When Cu4O3 (I41/amd) is measured, the ordered moment is 0.46 μB (for Cu, on Cu²⁺, the only magnetic site, by neutron diffraction, on a natural single crystal). At the optB86b-vdW level, paramelaconite (Cu4O3) shows a spin magnetic moment μS on the copper atom of 0.40 μB. At the RPBE level, BaCuHo2O5 (Pnma, orthorhombic) (remark: 4f moments left out) shows a spin magnetic moment μS on the copper atom of 0.55 μB. According to DFT-r2SCAN, blue vitriol (CuSO4·5H2O) has a spin magnetic moment μS on the copper atom of 0.77 μB. At the r2SCAN0 level, BiClCu3O8Se2 francisite shows a spin magnetic moment μS on the copper atom of 0.79 μB. At the revTPSS level, CuHgO6Se2 (P21/c, monoclinic) shows a spin magnetic moment μS on the copper atom of 0.63 μB. According to r2SCAN+D3, brown phase BaCuNd2O5 (remark: 4f moments left out) has a spin magnetic moment μS on the copper atom of 0.61 μB. At the DFT-HSE06 level, CdCuO6Se2 (P21/c, monoclinic) shows a spin magnetic moment μS on the copper atom of 0.75 μB. At the LAK level, haydeeite (Cl2Cu3H6MgO6) shows a spin magnetic moment μS on the copper atom of 0.73 μB. At the r2SCANh level, dioptase (CuSiO3·H2O) shows a spin magnetic moment μS on the copper atom of 0.76 μB. According to BLYP, santarosaite (B2CuO4) has a spin magnetic moment μS on the copper atom of 0.63 μB. Measurements on CuF2 (P21/c) find an ordered moment of 0.75 μB (monoclinic distorted rutile, for Cu, neutron powder diffraction). At the vdW-DF2 level, monoclinic CuF2 (P21/c) shows a spin magnetic moment μS on the copper atom of 0.64 μB. According to HSE06+D3, Tl-2212 (Ba2CaCu2O8Tl2) has a spin magnetic moment μS on the copper atom of 0.65 μB.